DFT results

DFT-PBEsol run on GeRuTa in P-6m2, #187 finished: enthalpy of formation = -0.39 eV per atom
MACE-MPA-0 (machine-learned potential) run on C2NbV in Pmm2, #25 finished: V/N = 10.6 A^3/atom
DFT-PBEsol run on CaPdCl5 in C2/c finished: enthalpy of formation = -1.33 eV per atom
DFT-PBEsol run on HfO8Sn3 in P-4m2, #115, at 2.5 gigapascals (remark: without LO-TO splitting) finished: maximum zone-center phonon frequency (no LO-TO splitting) = 756 1/cm
DFT-PBEsol run on Ta2V3 in Fmmm, #69, at 12 gigapascals finished: min. optical phonon freq. at Γ (imag. as negative) = 62.85 1/cm
DFT (LDA) run on CaSnTi2O6 in Amm2 finished: min. optical phonon freq. at Γ (imag. as negative) = 95.54 1/cm
DFT-HSE06 run on Ir3Na3S5Se in Cm, #8 finished: enthalpy of formation = -0.84 eV per atom
optPBE-vdW run on CoFe3Ni2 in Pmmm, #47 finished: density of states within about 0.2 eV of the Fermi energy = 0.920 states/eV per atom, spin polarisation in the vicinity of the Fermi level = -58.00 %, highest spin moment of any atom = 2.610 μB
rSCAN run on CsIrSe2 in P63/mmc, #194 finished: enthalpy of formation = -0.70 eV per atom
DFT-PBEsol run on ordered Ga0.25Al0.75As0.75Sb0.25 in P3m1, #156 (remark: without LO-TO splitting) finished: maximum zone-center phonon frequency (no LO-TO splitting) = 370 1/cm
CAM-B3LYP run on orthorhombic barium silicide finished: theoretical minimum direct band gap = 4.216 eV; vs measured: BaSi2 (Pnma): smallest direct gap = 1.39 eV (film, 500 nm, 295 K, direct absorption edge from photocurrent spectrum)
DFT-HSE06 run on CsK2O8P2Sc in P-3m1, #164, uniaxially strained by +2.4% along [11-20], zero transverse strain finished: theoretical electronic band gap = 5.96 eV
DFT-HSE06 run on N5Ta2VZr2 in P-6m2, #187 finished: density of states within about 0.2 eV of the Fermi energy = 0.321 states/eV per atom
MS2 run on BeCsF5Mg in P1, #1 (remark: doubtful: it includes the strain energy of another functional's geometry) finished: enthalpy of formation = -3.22 eV per atom
DFT-HSE06 run on Al8As3N5 in I-4m2, #119 finished: density of states within about 0.4 eV of the Fermi energy = 0.128 states/eV per atom
DFT-PBEsol run on LaTi2Ir2 in Fmmm finished: density of states within about 0.4 eV of the Fermi energy = 0.881 states/eV per atom